Calculated properties

SevenNet-0 (machine-learned potential) run on TiSr2N2Cl2 (I4/mmm) finished: volume = 18 Å3/atom
PBE run on Te (Pmc2_1) finished: volume = 33 Å3/atom [experiment: Te (P3121): volume = 33.99 Å³/atom (diffraction)]
LDA run on TiSr2N2F2 (I4/mmm), at 10 GPa (remark: doubtful: the gap is so narrow that the bands may be inverted) finished: effective mass of electrons = 0.09 m₀
LDA run on In2PSb (P-4m2) finished: ρ = 5.473 g/cm^3, mean distance to the closest neighbouring atom = 2.640 angstrom, lattice parameter a = 4.351 angstrom, c-axis length = 12.26 angstrom, avg. NN distance at the P site (4 neighbors) = 2.571 angstrom
PBE+U run on RbPdCoF5 (Imma) finished: maximum site-projected spin moment = 2.770 μB
PBE+D3(BJ) run on Sb2SSeTe, atomically thin sheet, +1.5% biaxial strain in its plane (remark: doubtful) finished: electron affinity (EA) = 4.1 eV
PBE run on monoclinic ZrO2 finished: formation energy from the elements = -3.5 eV atom⁻¹ [experiment: formation enthalpy = -261.5 kcal/mol (monoclinic, 298 K)]
RPBE run on Al3PAsSb (P3m1) finished: calculated band gap = 0.6 eV
revPBE run on Si3CGe2 (P3m1), +3% biaxial strain in the (0001) plane finished: DOS near E_F (about ±0.2 eV) = 0.088 states/eV per atom
MACE-MPA-0 (machine-learned potential) run on NbTi3Si2Ge2 (Pmmm) finished: formation energy from the elements = -0.4 eV atom⁻¹
WC run on BaPbO2S (P4/mmm), at 10 GPa finished: density of states at the Fermi energy = 0.251 states/eV per atom
PBEsol run on Hf3Sn3N8 (R-3m), -2% biaxial strain in the (11-20) plane finished: volume = 13 Å3/atom
rev-vdW-DF2 run on PtSeTe (P-6m2) finished: formation energy from the elements = 0.0 eV atom⁻¹
PBE+D3(BJ) run on InAuI4 (C2/m) finished: minimum first-shell distance around I = 2.921 angstrom, longest I bond length in the first coordination shell = 3.151 angstrom
PBE run on InSb3Se4Te2, sheet, on the lattice of BiSb3Se4Te2 (remark: doubtful) finished: electron affinity (EA) = 4.9 eV
PET-OMat-S (machine-learned potential) run on MnCoFe4 (Pm) finished: volume = 11 Å3/atom